GGA-PBEsol run on D022 TaPt3 finished: volume = 15.4 Å³/atom [experiment: TaPt3 (Pmmn): volume = 15.39 Å³/atom (diffraction)]
r²SCAN run on V-Cu-Zn compound V2Cu3Zn [P4/mmm, No. 123] finished: volume = 12.4 Å³/atom